When a tin dopant on a bismuth site in BiRh$_{2}$Zr$_{2}$Sb (space group R3m, #160) (1 out of 4) is calculated with PBE, the lattice constant a is 4.498 Å, the lattice constant c is 22.18 Å, the mean distance from the doped site to its 4 nearest neighbours is 2.765 Å and the change in volume per atom is -0.406 %.
When a (010) slab of NbTiGe$_{4}$ (space group Amm2, #38) (film thickness 3.7 Å) is calculated with r²SCAN, the density of states within about 0.2 eV of the Fermi level is 0.559 states/eV per atom.
When a (110) slab of Nb$_{2}$Ti$_{3}$N$_{5}$ (space group I4/mmm, #139) (film thickness 4.3 Å) is calculated with PBE, the work function is 2.6 eV.
When Ge3Si4 (space group Cm) is calculated with rev-vdW-DF2, the theoretical widest gap near the Fermi level is 0.502 eV and the theoretical gap between filled and empty levels is 0.502 eV.
We ran r2SCAN+rVV10 on AlGa$_{2}$In$_{3}$N$_{6}$ (space group Cm, #8) and found that its theoretical widest gap near the Fermi level is 1.039 eV and its theoretical gap between filled and empty levels is 1.039 eV.
We ran PBE+D3(BJ) on a 2D sheet of Hf$_{2}$Te$_{3}$S$_{3}$ (space group Pm, #6) (number of layers: 2) and found that its work function is 4.8 eV.
When Ta2Nb4C3 (space group C2/m) is calculated with PET-OMAD-S (machine-learned potential), the volume is 14 Å³ per atom.
We ran HSE06@PBE on alpha-cristobalite SiO$_{2}$ and found that its theoretical smallest direct gap is 7.409 eV. Measurements on SiO2 (P42/mnm) find an optical gap of 8.75 eV (single crystal, 290 K, optical absorption threshold).